HfO2: monoclinic HfO2 with 1 O and 1 H added, in charge state +1, structure 8036c6 / our DFT code (PBEsol) / energy relative to the initial configuration 0.24 eV
ZnO doped to 10^18 cm⁻³ with lithium, grown at 1050 °C in 10^0 bar of hydrogen with the anion chemical potential a fraction 0.97 of the way from the anion-poor to the anion-rich limit, and subsequently annealed at 1000 °C / VASP (PBEsol with hybrid band edges) (remark: hydrogen from H2 or its compound with the anion, whichever gives it the lower chemical potential) / acceptor level EA 0.400 eV
Zr2RuPtAs2 (space group P21/m) / DFT-PBEsol / magnetic moment 0.0 μ_B/atom
ThGa2 (space group P6/mmm), (11-21) face / DFT-PBE / E_vac − EF 3.7 eV
10^19.65 cm⁻³ Be-doped GaSb from growth at 600 °C and anion share 0.54 / HSE (33% exact exchange) with PBEsol spin-orbit shift / acceptor level EA 0.0107 eV
SrAuBi (space group P4/nmm), (001) face / r2SCAN+rVV10 / E_vac − EF 3.0 eV
GaAs doped to 10^18.55 cm⁻³ with beryllium, grown at 1000 °C in 10^−1 bar of hydrogen with the anion chemical potential a fraction 0.57 of the way from the anion-poor to the anion-rich limit, and subsequently annealed at 550 °C / our DFT code (r2SCAN) / log₁₀ of the free-hole density nh in cm⁻³ 18.55 / acceptor level EA 0.0202 eV / log10(compensating charge concentration [cm^-3]) 14.05 / supersaturation of the dopant -1.27 eV
Ti2CdN (space group P63/mmc), (10-12) face / DFT-r2SCAN / E_vac − EF 3.6 eV
hafnium silicon selenide (space group P4/nmm) / r2SCAN+rVV10 / mean atomic volume 18 A^3/atom [experiment: volume 18.27 Å³/atom (diffraction)]
Ag2Si2O5 (space group P21) / DFT-r2SCAN / mean atomic volume 14 A^3/atom
Mg2Ir (space group Pnma) / DFT-r2SCAN / heat of formation -0.3 eV/atom
GaAl3O6 (space group R3), ion: Cu, by: interstitial, directions: 1 / r2SCAN (on a learned potential's structures, which DFT didn't relax again where its forces were small, with any size correction from that potential's own relaxations) / Cu interstitial migration energy Em 1.19 eV